Co (space group Fm-3m); PET-OMat-S (machine-learned potential); Hill shear modulus 97.31 GPa; polycrystalline Young's modulus (Hill) 244.9 GPa; second-order elastic constant C11 240.7 GPa; second-order elastic constant C12 132.7 GPa; second-order elastic constant C44 144.3 GPa; ν_H 0.258 [experiment: Young's modulus = 199.7 GPa (β (fcc), 298 K), C11 = 225 GPa (298 K), C12 = 160 GPa (298 K), C44 = 92 GPa (298 K), Poisson's ratio = 0.337 (β (fcc), 298 K); Co (P63/mmc): shear modulus = 74.82 GPa (polycrystal, 298 K)]
trigonal InGaN2 (indium gallium nitride) (space group P3m1, trigonal), constrained to the InAlN2 lattice; DFT (LDA); mean distance to the closest neighbouring atom 1.970 Å; Ga-site bond length averaged over the 4 nearest neighbours 1.958 Å
orthorhombic Sr2OI2 (space group Ibam, orthorhombic), biaxially strained by +0.5% in the (100) plane; DFT-PBE; average volume per atom 33.1 Å^3/atom [experiment: unstrained Sr2OI2 (Ibam): volume = 31.09 Å³/atom (173 K, diffraction)]
tetragonal Y2ScTiO6 (yttrium scandium titanium oxide) (space group I4/m, tetragonal); MACE-MPA-0 (machine-learned potential) (remark: without LO-TO splitting); ω_max(Γ) 694 cm-1
ErTlTe2 (space group R-3m); r²SCAN+rVV10; largest local magnetic moment (spin contribution) 2.838 μB
monoclinic Hf2V2Si3Ge (space group Pm, monoclinic), constrained to the Hf2Ti2Si3Ge lattice; DFT-PBEsol; mean distance to the closest neighbouring atom 2.517 Å; V-site bond length averaged over the 7 nearest neighbours 2.692 Å
Ruddlesden–Popper Ba3Sn2O7; PBE0@PBE; calculated band-gap energy 4.22 eV
hexagonal tantalum diboride, +1.12% shear deformation between [11-20] and [1-100]; DFT-PBE; lowest zone-center optical phonon frequency (negative if imaginary) 393.1 cm-1
orthorhombic MoAg intermetallic (space group Cmmm, orthorhombic); DFT (LDA); electronic density of states near the Fermi level (within about 0.2 eV) 0.693 states/eV per atom; Fermi velocity averaged over the Fermi surface 5.646 10⁵ m/s
cubic zirconium(III) nitride (space group Fm-3m, cubic), constrained to the TiN lattice; DFT-PBEsol; second-order elastic constant C44 126.3 GPa; ν_H 0.330; longitudinal acoustic velocity (polycrystalline average) 10.37 km/s; transverse elastic wave velocity in the polycrystal 5.230 km/s; Debye temperature (elastic) 830.6 K [experiment: unstrained ZrN (B1, Fm-3m): Debye temperature = 515 K (calorimetric, computed per mole of metal atoms only, low-temperature specific heat)]
orthorhombic GdAgZrO4 (gadolinium silver zirconium oxide) (space group Pbcm, orthorhombic); PBE+U; net spin moment 1.00 μB/atom
AlB2-type vanadium diboride (space group P6/mmm, hexagonal), -3% equibiaxial strain in (0001), other strain components zero; DFT-PBEsol; electronic density of states near the Fermi level (within about 0.2 eV) 0.381 states/eV per atom; Fermi velocity averaged over the Fermi surface 5.235 10⁵ m/s; strain energy per atom 38.19 meV/atom; ⟨σ_∥⟩ (tension positive) -28.55 GPa
monoclinic Pt2SSe3 (space group Cm, monoclinic); DFT (LDA); average volume per atom 18.8 Å^3/atom
NiAs-type MnSb (space group P63/mmc), on the lattice of MnBi; DFT-PBEsol; net spin moment 1.69 μB/atom [experiment: unstrained MnSb (NiAs type, P63/mmc): saturation moment per atom = 1.76 μB]
orthorhombic Al2BP3 (space group C2221, orthorhombic), C2 ordered phase; DFT-r2SCAN (remark: doubtful: it includes the strain energy of another functional's geometry); total energy with respect to the I-4m2-ordered phase -75.47 meV/atom
trigonal LiPbNiF6 (lithium lead nickel fluoride) (space group P-31c, trigonal); DFT-r2SCAN; net spin moment 0.13 μB/atom
orthorhombic InB7N8 (space group Imm2, orthorhombic); PBE+D3(BJ); calculated band-gap energy 0.22 eV
YHF (space group F-43m), at 8 GPa; DFT-PBE (remark: without LO-TO splitting); ω_max(Γ) 1020 cm-1
rhombohedral TiSiC2 (space group R3m, rhombohedral); DFT-r2SCAN; static dielectric constant 18.0
wurtzite GaP (space group P63mc), +0.8% biaxial strain in the (10-10) plane; GW (G₀W₀@PBE); calculated band-gap energy 1.99 eV [experiment: GaP (wurtzite, P63mc): band gap = 2.13 eV (nanostructure, 4 K)]
chalcopyrite copper aluminium disulphide (space group I-42d, tetragonal); DFT-HSE06; calculated band-gap energy 2.67 eV [experiment: band gap = 3.5 eV (chalcopyrite)]
hexagonal NaHgSb (sodium mercury antimonide) (space group P63/mmc, hexagonal); PET-MAD-S 1.6+D3(BJ) (machine-learned potential); bulk modulus B 32 GPa
monoclinic Ag2NiSn intermetallic (space group Pm, monoclinic), biaxially strained by +2.25% in the (001) plane; DFT-PBEsol; electronic density of states near the Fermi level (within about 0.2 eV) 0.418 states/eV per atom; strain energy per atom 6.826 meV/atom; ⟨σ_∥⟩ (tension positive) 2.890 GPa
La2MnAuAl6 (space group P4mm); DFT-PBE; calculated E_g sampled on the k-grid (possibly larger than the full-zone gap, set to 0 when less than 0.1 eV) 0.00 eV
rhombohedral Ga2PCl (space group R-3m, rhombohedral); DFT-PBEsol; electronic density of states near the Fermi level (within about 0.2 eV) 0.342 states/eV per atom; Fermi velocity averaged over the Fermi surface 6.761 10⁵ m/s
orthorhombic Pb3CdSn2Te6 (lead cadmium tin telluride) (space group Amm2, orthorhombic), biaxially strained by -3% in the (100) plane; DFT-PBE; a 6.482 Å; b lattice parameter 6.263 Å; lattice constant c 18.69 Å; ρ_calc 7.604 g cm⁻³; mean distance to the closest neighbouring atom 3.064 Å; shortest Te–neighbor distance in the first coordination shell 2.975 Å
cubic PbCaZrNbO6 (space group F-43m, cubic); DFT-PBE; ΔH_f -2.53 eV per atom
triclinic KCrSi3O8 (space group P-1, triclinic); PBE+U; a 7.449 Å; b lattice parameter 7.628 Å; lattice constant c 7.789 Å
cubic Al2NiCu intermetallic (space group Fm-3m, cubic); EAM (force field) (remark: without LO-TO splitting); ω_max(Γ) 257 cm-1
4H-carborundum, initial structure: P63mc; MEAM (force field); average volume per atom 10.4 Å^3/atom [experiment: SiC (R3m): volume = 10.36 Å³/atom (diffraction)]
orthorhombic Ca2TiSnO6 (calcium titanium tin oxide) (space group Pmm2, orthorhombic); rigid-ion Morse (force field) (remark: doubtful; without LO-TO splitting); ω_max(Γ) 835 cm-1
orthorhombic LiMnF4 (lithium manganese fluoride) (space group Pbcn, orthorhombic); DFT-r2SCAN; largest local magnetic moment (spin contribution) 3.780 μB